{"formula": "Co2PtPdSi4", "sg": "Pm", "xc": "PET-OMat-S (machine-learned potential)", "V/N [Å³/atom]": 13}
{"formula": "α-trisilicon tetranitride", "case": "(0001)-plane biaxial strain: +1.2%", "xc": "GFN1-xTB (tight binding)", "V/N [Å³/atom]": 12, "expt.": "unstrained Si3N4 (P31c): volume 10.49 Å³/atom (diffraction)"}